CaMg2Bi2 (space group P-3m1) / vdW-DF-cx / atomic volume: 29.7 Å³ per atom; vs lab value: volume = 29.76 Å³/atom (diffraction)
CdSc2S4 (space group Fd-3m) / optB88-vdW / cell parameter a: 10.783 Å; vs lab value: a = 10.733 Å (spinel)
hexagonal Ce₃Ga₃Ge₂O₁₀S₃ (space group P6̄2c, no. 190) / AM05 / magnetic moment: 0.14 μ_B/atom
perovskite neodymium gallium oxide / r2SCAN+rVV10 / cell parameter a: 5.491 Å / b-axis lattice constant: 7.699 Å / lattice parameter c: 5.423 Å; vs lab value: a = 3.841 Å (perovskite, pseudocubic lattice parameter, on the paper's own axes)
K4Ge(P2S6)2 (space group C2/c) / vdW-DF-cx / ΔHf: -0.70 eV per atom
tetragonal La₅Si₃ (space group I4/mcm, no. 140) / r2SCANh / atomic volume: 28.2 Å³ per atom; vs lab value: volume = 28.05 Å³/atom (diffraction)
chalcopyrite copper gallium ditelluride / vdW-DF-cx / C33: 74.3 GPa / C44: 33.1 GPa / C66: 33.7 GPa
rhombohedral cobaltous carbonate (CoCO₃) (space group R3̄c, no. 167) / r2SCANh / C33: 166 GPa / C44: 56.2 GPa / C66: 78.0 GPa
orthorhombic lanthanum nickel dicarbide (LaNiC₂) (space group Amm2, no. 38) / rev-vdW-DF2 / longitudinal wave velocity vl: 6.08 km s⁻¹ / transverse sound velocity vt: 3.46 km s⁻¹ / Debye temp.: 474 K; vs lab value: Debye temperature = 445 K (orthorhombic Amm2, calorimetric, low-temperature specific heat)
beta-K3AlF6 (space group I4/m) / B3LYP / cell parameter a: 13.482 Å / lattice parameter c: 8.698 Å
monoclinic Pb₂NbO₂(SeO₃)₂Cl (space group P2₁, no. 4), with r2SCAN cell and atomic positions / r2SCAN0 / calculated bandgap: 4.59 eV; vs lab value: Pb2NbO2(SeO3)2Cl (monoclinic): band gap = 3.67 eV
eta′-Cu₆Sn₅ / BEEF-vdW / atomic volume: 19.0 Å³ per atom; vs lab value: volume = 17.78 Å³/atom (diffraction)
Mn3Al2Si3O12 (space group Ia-3d) / MS2 / cell parameter a: 11.597 Å; vs lab value: a = 11.62 Å (291.9 K, X-ray powder diffraction at 18.7 °C)
o-Ni₄B₃ / revPBE+D3 / ΔHf: -0.34 eV per atom; vs lab value: formation enthalpy = -179.1 kJ/mol (orthorhombic, 298 K)
ZrSeS (space group P3m1) / r2SCAN+D3 / calculated bandgap: 0.92 eV; vs lab value: ZrSeS (alloy, P-3m1): band gap = 1.32 eV (optical absorption)
monoclinic AuTeI (space group P2₁/c, no. 14) / HSE06, corrected for spin-orbit coupling / calculated minimum direct band gap: 1.53 eV; vs lab value: optical gap = 0.9 eV (approximate value, spectral reflectance)
tetragonal KAg₂PS₄ (space group I4̄2m, no. 121), with r2SCAN cell and atomic positions / G₀W₀@PBE / calculated minimum direct band gap: 3.04 eV
β-HfB₂O₅ / HSE / C33: 464 GPa / C44: 160 GPa / C66: 132 GPa
monoclinic nickel diphosphide (space group C2/c, no. 15) / revTPSS / ΔHf: -0.32 eV per atom; vs lab value: formation enthalpy = -129.3 kJ/mol (298 K, relative to white phosphorus)
EuSe2 (space group I4/mcm) / HSE / calculated minimum direct band gap: 1.57 eV
caesium silver antimony chloride double perovskite (space group Fm3̄m, no. 225) / optB86b-vdW / calculated minimum direct band gap: 2.33 eV
rhombohedral Sc₃CrO₆ (space group R3̄, no. 148) / r2SCAN+D4 / atomic volume: 11.2 Å³ per atom
Bi2Mo2O9 (space group P21/c) / PBE+D3 (remark: D3 may have made this false) / static dielectric constant κ: 31.7; vs lab value: static permittivity = 38 (ceramic, at microwave frequency)
tetragonal thallium selenide iodide (Tl₆SeI₄) (space group P4/mnc, no. 128), r2SCAN+rVV10 optimized structure / mBJ / calculated minimum direct band gap: 1.99 eV; vs lab value: band gap = 1.86 eV
covellite copper(II) sulphide (space group P6₃/mmc, no. 194) / HSE06+D3 / ΔHf: -0.22 eV per atom; vs lab value: formation enthalpy = -53 kJ/mol (hexagonal)
rhombohedral indium trifluoride (InF₃) (space group R3̄c, no. 167) / r2SCANh / atomic volume: 14.9 Å³ per atom; vs lab value: volume = 15.19 Å³/atom (diffraction)
triclinic Ag₆Mo₁₀O₃₃ (space group P1̄, no. 2) / DFT-LDA (remark: it relaxed far from the starting structure) / static dielectric constant κ: 14.9; vs lab value: static permittivity = 14 (ceramic, microwave frequency, sintered at 500 °C)
zinc-blende gallium monophosphide (space group F4̄3m, no. 216) / HSEsol / high-frequency dielectric constant: 8.99; vs lab value: electronic permittivity = 9.1 (optical dielectric constant)
wulfenite (PbMoO4) (space group I41/a) / PBE+D3 (remark: D3 may have made this false) / highest zone-center phonon frequency with LO-TO splitting: 870 cm^-1
trigonal Ba₃Bi₂TeO₉ (space group P3̄c1, no. 165), with r2SCAN cell and atomic positions / r2SCAN with independent particles and HSE06's gap, where absorption reaches 1 per μm (remark: by direct transitions alone, 0.28 eV above the indirect gap) / calculated optical gap E_opt: 3.38 eV
orthorhombic iron(II) metasilicate (FeSiO₃) (space group Pbca, no. 61) / PBE0 / local spin moment on Fe: 3.49 μ_B
trigonal SrCd₂Sb₂ (space group P3̄m1, no. 164), r2SCAN+rVV10 optimized structure / DD-RSH-CAM / calculated minimum direct band gap: 0.74 eV